Task: estimate the HSE06+D3 result for nadorite (PbSbO2Cl).
Answer: volume 18 Å³ per atom
As measured, it has a volume of 18.69 Å³/atom (diffraction).

Q: What does r2SCAN meta-GGA give for ordered Sr0.25Ca0.75O (Pm-3m)?
A: The volume is 15 Å³ per atom.

Task: estimate the r²SCAN+rVV10 result for Zn(OH)2 (P-3m1).
Answer: theoretical least direct gap 3.40 eV

Q: What does r²SCAN+U give for CdNiO3 (R-3)?
A: The net magnetic moment is 0.0 μB per atom.

Task: estimate the GGA-PBE result for the H2N–Si(CH2)–NH–Si–H dimer on a surface strained by +1.5%.
Answer: strain and crowding energy 1.12 eV per dimer and ionisation energy 3.61 eV

Q: What does GGA-PBE give for Hf2Pd(103) (I4/mmm)?
A: The surface energy is 1.6 J/m².

Task: estimate the GGA-PBE result for Ba2Pt2Cd(001) (Immm).
Answer: surface energy 0.5 J/m²

Q: What does our DFT code (LDA) give for the HfN-gated AlN/GaN heterojunction at −2% strain with ten AlN monolayers and In in atomic layer 2 of the channel (remark: planes in order from the GaN)?
A: The sheet density is 39.1 10¹²/cm², the mean barrier height is 1.57 eV, the least buckling of a nitride plane is 0.57 Å, the depth of the electron gas is 3.40 Å and the subband splitting is 1.10 eV.

Q: What does r2SCAN meta-GGA give for Ra2Pt2SiP(001) (P21)?
A: The surface energy is 0.8 J/m².

Task: estimate the DFT code and PySCF (periodic CASCI) result for Cr³⁺ in Cs2KGaF6.
Answer: ²E level 1.960 eV, Stokes shift of ⁴T2 0.469 eV and emission energy 1.371 eV

Q: What does r²SCAN+rVV10 give for the (01-12) surface of LiZrTe2 (P-3m1)?
A: The surface energy is 0.5 J/m².

Q: What does VASP (PBEsol) give for beryllium-doped GaAs containing 32 mol% AlAs, with a dopant concentration of 10^18.85 cm⁻³, grown at 600 °C and anion share 0.5 (remark: an upper limit)?
A: The log10 of the compensating charge per cm³ is 12.